Formula	Symmetry	Case	experimental value	Theory	Remark	Result
CrB-type calcium monosilicide	-	-	-	DFT-PBE	-	calculated energy gap 0.00 eV
TiTaC	P3m1, #156	-	-	DFT-r2SCAN	-	enthalpy of formation -0.72 eV per atom
PtRb2Ge2	P-3m1, #164	-	-	SevenNet-l3i5+D3(BJ) (machine-learned potential)	-	volume per atom 40.3 A^3/atom
MgScGe	P6_3/mmc, #194	-	-	optB86b-vdW	-	DOS near E_F (about ±0.2 eV) 0.477 states/eV per atom
Al2InP2As	I-4m2, #119	-3% equibiaxial strain in (001)	-	DFT-PBEsol	-	strain component in the direction normal to (001) 3.105 %
Mg2Si	Fm-3m	-1.6% biaxial strain in the (001) plane	-	DFT (LDA)	-	E_strain 4.746 meV/atom; mean in-plane stress σ_∥ (positive = tensile) -2.358 GPa
WIrGe2	Fm-3m	-	-	PET-MAD-S 1.6 (machine-learned potential)	-	wavenumber of the lowest-lying optical phonon at the Brillouin zone centre (negative if imaginary) 121.7 1/cm
rocksalt strontia	-	+1% biaxial strain in (111), no Poisson relaxation	-	PET-MAD-S 1.6+D3(BJ) (machine-learned potential)	-	E_strain 2.212 meV/atom; mean in-plane stress σ_∥ (positive = tensile) 2.102 GPa
ordered Ta0.5Nb0.5C	P4/nmm, #129	m/n superlattice, m = 2, n = 2	-	MACE-MPA-0 (machine-learned potential)	-	enthalpy of formation -0.59 eV per atom
B2 ZrRu	Pm-3m	-3% biaxial strain in the (001) plane	-	DFT-PBEsol	without LO-TO splitting	highest optical phonon frequency at Γ 204 1/cm
niccolite (nickel arsenide)	-	pressurized to 5 GPa	NiAs (P63/mmc) at ambient pressure: volume 14.07 Å³/atom (diffraction)	DFT-PBEsol	-	volume per atom 13.4 A^3/atom
NbTi2C3	P-3m1	-	-	DFT-PBE	doubtful: it includes the strain energy of another functional's geometry	enthalpy of formation -0.82 eV per atom